## orthorhombic europium(II) iodide [Pbca]
r2SCAN+rVV10 results
distance to the convex hull: 6 meV/atom
energy of cohesion: 3.62 eV/atom
density: 5.67 g cm⁻³
formation energy with SOC: -1.826 eV/atom
measured: density = 5.503 g/cm³ (orthorhombic); EuI2 (P21/c): formation enthalpy = -1.985 eV/atom (298 K, Knudsen effusion)

## Ag1 Ca1 Cl6 Mn1 [P3̄1c]
r2SCAN+U results
plasma frequency ω_p: 1.19 eV
root mean square (RMS) electron velocity on the Fermi surface: 2.44 ×10⁵ m/s
figure of merit ρ_0λ: 88.9 ×10⁻¹⁶ Ω m²
lowest plasma frequency ω_p: 1.03 eV
max. plasma freq.: 1.46 eV
resistivity scaling figure of merit ρλ for the best axis: 63.5 ×10⁻¹⁶ Ω m²